DFT results

At the rigid-ion Morse (force field) level, rutile tin(IV) oxide [P42/mnm] (uniaxial strain ∥ [100]: +0.75%) shows a volume of 12 Å³ per atom. In the lab, unstrained SnO2 (P42/mnm) shows a volume of 11.92 Å³/atom (diffraction).
According to DFT-r2SCAN, tetragonal Ba2HfO6Ru [P4/mmm] ((001)-plane biaxial strain: +1.6%) (remark: not the ground state) has a density of states within about 0.2 eV of the Fermi level of 0.239 states/eV per atom, a spin polarisation near the Fermi level of -75.45 %, a largest spin moment on one atom of 1.595 μB and a mean in-plane stress, positive in tension of 4.767 GPa.
At the DFT-r2SCAN level, tetragonal AlO6ScY2 [I4/m] (remark: doubtful) shows a hole mass (harmonic mean over directions) of 1.096 m_e.
According to DFT-PBE, monoclinic Ga3InN4 [Pm] has a lattice constant a of 5.384 Å, a lattice constant b of 3.301 Å, a lattice constant c of 5.754 Å, a density of 6.171 g/cm³, a mean distance to the nearest neighbour of 1.986 Å and a β of the conventional cell of 90.09 °.
According to PBE+U, monoclinic CaCoF6Na [C2/c] has an energy of formation of -3.1 eV per atom.
According to PET-OMAD-S+D3(BJ) (machine-learned potential), high cristobalite (silicon(IV) oxide) ((110)-plane biaxial strain: -2%) has a volume of 17 Å³ per atom. In the lab, unstrained SiO2 (Fd-3m) shows a volume of 15.04 Å³/atom (diffraction).
At the MACE-MPA-0 (machine-learned potential) level, monoclinic GeSi11 [Cm] shows a bulk modulus of 85 GPa.
At the MACE-MPA-0 (machine-learned potential) level, hexagonal cadmium(II) telluride [P63mc] shows a shear modulus (Hill average) of 11.72 GPa, a Young's modulus (Hill average) of 31.44 GPa, an elastic constant C11 of 49.77 GPa, an elastic constant C12 of 28.59 GPa, an elastic constant C13 of 20.29 GPa and an elastic constant C33 of 60.01 GPa. In experiments on CdTe (F-43m), the shear modulus is 14.2 GPa. In experiments on CdTe (zincblende, F-43m), the Young's modulus is 37 GPa.